Computed values

DFT-r2SCAN run on PrAgZn [Imm2], (010) surface finished: surface energy = 1.05 J m⁻²
r²SCAN, Reuss's bound at 300 K run on NiSnB₂O₆ [R3̄, rhombohedral] finished: r2SCAN Reuss-averaged bulk modulus at 300 K = 163.1 GPa
r²SCAN+U run on Mn₃Co₂O₈ [Pmn2₁, orthorhombic] finished: maximum on-site magnetic moment = 2.58 Bohr magnetons, saturation magnetic polarisation J_s = 0.27 T, magnetic energy difference ΔE = E_other − E_FM (lowest-energy other order) = -43 meV per magnetic atom
PBEsol, for one domain at 0 K run on Mg₃Ge₉B₃₆C [R3m, rhombohedral] finished: absolute value of the piezoelectric charge constant d_33 along the c axis = 6.4 pC/N
r²SCANh run on Rb₂TeS₄ [P2₁/c, monoclinic] finished: static k value = 7.3
DFT-r2SCAN run on CoFe₆Ge [P4/mmm, tetragonal] finished: bulk modulus B_0 = 165 GPa
DFT-r2SCAN run on NaCl-type dysprosium monoselenide (remark: 4f moments left out) finished: total magnetic moment per atom = 0.00 Bohr magnetons per atom
r²SCAN+rVV10 run on Y₄P₃S [R3̄m, rhombohedral] finished: minimum plasma energy over polarizations = 4.06 eV, intermediate-to-maximum principal plasma frequency ratio = 0.99, solar absorption efficiency of a flat surface = 61 %, visible light transmittance of a film 10 nm thick = 55 %, −Re(ε)/Im(ε) at a wavelength of 1550 nm = 4.57, reflectivity R(λ = 1550 nm) = 91 %
HSE06, on the structure from r²SCAN+rVV10 run on Si2TeS2 [Cc] finished: ε_∞ (HSE06) = 5.69
Boltzmann equation in r²SCAN+U run on LaNiO₄ [P1̄, triclinic] (remark: without scattering by spins) finished: ratio of κ_ph along the most conductive direction to that along the least conductive (300 K, Boltzmann equation, r²SCAN+U) = 2.00, lattice thermal conductivity along the least conductive direction at 300 K (BTE, r2SCAN+U) = 5.07 W/m-K, average lattice thermal conductivity at 300 K (r2SCAN+U) = 7.17 W/m-K
DFT-r2SCAN run on SrAgAs [P63/mmc] finished: atomic volume = 24.9 Å³ per atom; vs lab value: volume = 24.55 Å³/atom (diffraction)
HSEsol run on CdMg₂Te₃ [Cc, monoclinic] finished: total magnetic moment per atom = 0.00 Bohr magnetons per atom